Task: estimate the r²SCAN+U result for Ni₃Ag₃TeO₈ (space group C2/m, monoclinic).
Answer: elastic modulus c44 7.5 GPa, elastic modulus c55 4.4 GPa, elastic modulus c66 65.7 GPa, elastic modulus c15 -1.3 GPa, elastic modulus c25 -4.0 GPa and elastic modulus c35 -10.8 GPa

Q: What does r2SCAN give for the Zr-Fe-Zn compound Zr₃Fe₂Zn₃ (space group P6̄2m, hexagonal)?
A: The width of the energy range where the principal components of Re ε differ in sign is 0.00 eV and the mean imaginary part of the interband dielectric function from 800 to 2500 nm is 45.

Task: estimate the r2SCAN result for the La-Mg-Cu compound La₅MgCu₄ (space group P4/mmm, tetragonal).
Answer: average Bader charge of La 1.10 e, average Bader charge of Mg -0.44 e and average Bader charge of Cu -1.26 e

Q: What does r²SCAN+rVV10 give for Rb3Sc2TiSe6 (space group C2/m)?
A: The valence band effective density of states Nv at room temperature is 1.3e+20 cm^-3, the splitting between the top valence band and the next same-spin band is 1.01 eV and the energy spacing ΔE between the α- and β-spin valence-band tops is 0.93 eV.

Task: estimate the r2SCAN result for titanium nickel germanide (TiNi₅Ge) (space group P4/mmm, tetragonal).
Answer: ε″ (interband, 0.5 eV) 12, ε″ (interband, 0.75 eV) 23, ε″ (interband, 1 eV) 34, ε″ (interband, 1.25 eV) 51, ε″ (interband, 1.5 eV) 52 and ε″ (interband, 2 eV) 42

Task: estimate the r2SCAN result for the Sr-Pt-Ga compound Sr₃Pt₃Ga₈ (space group Immm, orthorhombic).
Answer: ⟨V_Bader⟩(Sr) 18.2 Å³, ⟨V_Bader⟩(Pt) 25.0 Å³ and ⟨V_Bader⟩(Ga) 19.6 Å³

When C8H8HgN4S2 (Fdd2) is measured, the volume is 12.40 Å³/atom (100 K, diffraction).
Q: What does r²SCAN+rVV10 give for C₈H₈HgN₄S₂ (space group Fdd2, orthorhombic)?
A: The atomic volume is 11.9 Å³/atom.

Q: What does r2SCAN give for calcium magnesium chromium nitride (CaMg₂CrN₄) (space group Pmn2₁, orthorhombic)?
A: The electron band mass is 2.80 mₑ.

Q: What does r2SCAN give for Sc5Zn4Al (space group P4/mmm) (remark: metallic, and in good metals electrons carry most of the heat)?
A: The B/G is 1.65, the vl is 5.71 km s⁻¹, the vt is 3.30 km s⁻¹, the mean sound speed is 3.67 km s⁻¹, the TD is 412 K and the amorphous limit of the lattice thermal conductivity is 0.97 W/(m K).

Q: What does r²SCAN+rVV10 give for C₁₃H₈Cu₂N₂O₅ (space group C2/c, monoclinic)?
A: The E above hull is 236 meV/atom, the cohesive energy Ec is 5.33 eV per atom and the crystallographic density Dx is 1.99 g/cc.

Q: What does r2SCAN give for ZrPd14Au (space group P4/mmm)?
A: The density of states at the Fermi level with spin-orbit coupling is 1.05 per eV per atom.

Task: estimate the r2SCAN result for zirconium zinc carbide (Zr₂ZnC) (space group Cmcm, orthorhombic).
Answer: G 64.6 GPa, modulus of elasticity in tension 167 GPa, Poisson's coefficient ν 0.29, crystallographic density Dx 6.60 g/cc, bulk modulus (K) 132 GPa and elastic anisotropy (universal index) 3.3

Q: What does r2SCAN give for thulium ruthenium silicide (TmRu₂Si₂) (space group I4/mmm, tetragonal)?
A: The elastic modulus c11 is 291 GPa, the elastic modulus c12 is 132 GPa, the elastic modulus c13 is 108 GPa, the elastic modulus c33 is 253 GPa, the elastic modulus c44 is 72.7 GPa and the elastic modulus c66 is 127 GPa.

Task: estimate the r²SCAN+U result for calcium manganese oxide (Ca₂Mn₉O₁₃) (space group P1̄, triclinic).
Answer: Mn–O nearest-neighbor distance 1.88 angstrom and Ca–O nearest-neighbor distance 2.23 angstrom

Task: estimate the r²SCAN+rVV10 shifted to the HSE06 gap result for rubidium dysprosium neptunium sulfide (Rb₄Dy₃NpS₈) (space group R3̄m, rhombohedral).
Answer: static index of refraction (electronic only) 2.19, optical permittivity ε_opt 4.80, refractive index at 589 nm 2.41, long-wavelength refractive-index anisotropy 0.177, birefringence Δn at 589 nm 0.372 and threshold energy for direct absorption of 1 per micrometer 1.88 eV

Task: estimate the r²SCAN+rVV10 result for barium copper zirconium selenide (BaCu₂ZrSe₄) (space group I222, orthorhombic).
Answer: Ba 5p orbital occupancy per atom 6.0, centre of gravity of the occupied Ba 5p states with respect to the top of the valence band -13.44 eV, Cu 3d orbital occupancy per atom 9.7, centre of gravity of the occupied Cu 3d states with respect to the top of the valence band -2.18 eV, Zr 4d orbital occupancy per atom 2.7 and Se 4p orbital occupancy per atom 4.8